Computed values

At the r2SCAN+SOC level, AgSc$_{3}$As$_{2}$Se$_{2}$ (space group P$\bar{4}$m2, No. 115) shows a computed smallest direct gap of 1.642 eV. According to MN15-L, HgP$_{2}$ (space group Pna2$_{1}$, No. 33) (uniaxial strain ε = -1.5% along [001]) has a computed smallest direct gap of 1.904 eV. At the HSE06 level, TlCdRhCl$_{6}$ (space group P312, No. 149) (+0.5% equibiaxial strain in (10$\bar{1}$0)) shows a computed smallest direct gap of 3.419 eV, an energy relative to the unstrained cell of 0.130 meV/atom and a mean in-plane stress, positive in tension of 0.130 GPa. At the GGA-PBEsol level, MgInAlO$_{4}$ (space group R3m, No. 160) (uniaxial strain ε = +1% along [0001]) shows a computed smallest direct gap of 2.757 eV. According to r²SCAN, K2Na2SnO4 (space group C2/m) has a computed smallest direct gap of 1.707 eV. At the HSE06 level, scheelite-type SrMoO4 (space group I41/a) shows a computed smallest direct gap of 5.221 eV. According to HSE06+D3(BJ), CdGa$_{2}$GeO$_{6}$ (space group P$\bar{3}$m1, No. 164) has a computed smallest direct gap of 0.800 eV. According to HSE06, AgBiOSe (space group P4/nmm, No. 129) (+3% biaxial strain parallel to (110), zero out-of-plane strain) has a computed smallest direct gap of 1.007 eV, an energy relative to the unstrained cell of 17.83 meV/atom and a mean in-plane stress, positive in tension of 4.641 GPa. According to HISS, Li$_{2}$GaBS$_{4}$ (space group I$\bar{4}$, No. 82) has a computed smallest direct gap of 4.419 eV. According to HSE06, Cs$_{2}$HfCl$_{6}$ (cesium hafnium chloride) (space group Fm$\bar{3}$m, No. 225) has a computed smallest direct gap of 5.590 eV. Experimentally, it has an optical gap of 5.6 eV (powder, photoluminescence excitation maximum of the intrinsic 375 nm emission). At the GW (G0W0 from r2SCAN) level, KNaBa$_{2}$Br$_{6}$ (space group R3, No. 146) (+1.5% biaxial strain parallel to (0001), zero out-of-plane strain) shows a computed smallest direct gap of 7.074 eV. At the HSE06 level, TiGe$_{2}$O$_{6}$ (space group P$\bar{3}$1m, No. 162) shows a computed smallest direct gap of 4.132 eV.